Simulation summary

Crystal; Space group; System; Theory; Remark; Result; experiment
ScCoTiSi₂; C2/m; -; r2SCAN; -; density of states within about 0.2 eV of the Fermi level 0.522 states/eV per atom; -
Sr₂Cu₄InGe₃; P-4m2; neutral vacant Cu site (site 1 of 3), 30 atoms/cell; PBEsol; -; density of states within about 0.4 eV of the Fermi level 0.454 states/eV per atom; -
(100) CdZn₃O₄ surface; I-42m; 9.4 Å slab; PBEsol; -; calculated smallest direct gap 0.497 eV; CdZn3O4 (alloy, P63mc): band gap 2.46 eV (film, near-band-edge luminescence)
theta-aluminum(III) oxide; -; -; r2SCAN+rVV10; -; calculated smallest direct gap 5.822 eV; Al2O3 (α (sapphire), R-3c): band gap 8.8 eV
hexagonal gallium monotelluride; -; S at the Te position, 1 in every 16 substituted; HSE06+D3(BJ); -; "calculated widest gap near the Fermi level 0.853 eV; calculated gap between filled and empty levels 0.853 eV"; GaTe (P63/mmc): smallest direct gap 1.45 eV (film, optical transmission)
SnPt₂Se₆; P-31m; -; HSE06+D3; -; "lattice constant a 6.439 Å; lattice constant c 6.041 Å; density 7.523 g/cm³; mean distance to the nearest neighbour 2.520 Å; mean spacing of the layers 6.041 Å"; -
Ca2Mg4Zn; R-3m; -; PBEsol; -; lowest optical phonon at the zone centre (negative if imaginary) 61.23 cm⁻¹; -
cadmium indium oxide; I4₁/amd; Ag at the Cd position, 1 in every 4 substituted; PBEsol; -; "calculated widest gap near the Fermi level 0.379 eV; calculated gap between filled and empty levels 0.000 eV"; -
(010) YRhGa surface; Pnma; 6.4 Å slab; r2SCAN; -; surface energy 1.43 J/m2; -
L12 TiRh₃; -; Cr at the Ti position, 1 in every 8 substituted; HSE06; doubtful: it includes the strain energy of another functional's geometry; substitution energy 3.70 eV; -
MgCdTe₂; C2/m; neutral Mg antisite on the Cd site, 48-site supercell, all Δμ = 0 relative to the elemental phases; PBEsol; -; defect formation energy -1.12 eV; -
Cd₄ZnSe₅; R3m; -; optPBE-vdW; doubtful: it includes the strain energy of another functional's geometry; energy of formation -0.61 eV/atom; -
defect chalcopyrite zinc selenogallate; -; Ag at the Zn position, 1 in every 5 substituted; HSE06; doubtful: it includes the strain energy of another functional's geometry; substitution energy 2.42 eV; -
(100) Na₂TlPS₄ surface; I-42m; 7.0 Å slab; HSE06; -; electron affinity 2.98 eV; -
(010) Pd₆ZnIn₅ surface; C2/m; 20.5 Å slab; r2SCAN; -; "mean distance to the nearest neighbour 2.725 Å; distance between the film's outermost nuclei 18.58 Å; shortest distance between two atoms 2.598 Å"; -
(001) TiNb₂Si₆ surface; C222; 6.6 Å slab; r2SCAN; -; "mean distance to the nearest neighbour 2.549 Å; distance between the film's outermost nuclei 4.359 Å; shortest distance between two atoms 2.537 Å"; -
Sc5PtAu4; P4/mmm; (101) surface, 6.6 Å film; r2SCAN; -; density of states within about 0.2 eV of the Fermi level 0.714 states/eV per atom; -
Si₄CGe₃; C2; neutral Cu at an interstitial site, 64-site supercell, all Δμ = 0 relative to the elemental phases; PET-OMat-S+D3(BJ) (machine-learned potential); -; defect formation energy 1.43 eV; -
Ni8ZnSi2; Immm; (001) surface, 15.8 Å film; HSE06; doubtful: it includes the strain energy of another functional's geometry; surface energy 2.35 J/m2; -
Hf₂C; P-3m1; -; PBEsol; -; volume 16.1 Å³/atom; -
stannite Cu₂ZnSiTe₄; -; -; r2SCAN; -; "lattice constant a 5.982 Å; lattice constant c 11.88 Å"; a = 5.972, c = 11.797 Å (stannite, 300 K)
(010) Nb₄Ru₅Co surface; C2/m; 8.4 Å slab; HSE06; -; work function 4.57 eV; -
Fe₂Pd₇; Fmmm; -; PBEsol+DMFT; -; calculated band gap 0.00 eV; -
spinel mercury chromite; -; In at the Hg position, 1 in every 4 substituted; r2SCAN; doubtful: the moment doesn't fit the electron count, so bands are partly filled on this k-mesh; "net spin moment of the cell 24.3 μB; largest spin moment on one atom 2.950 μB"; -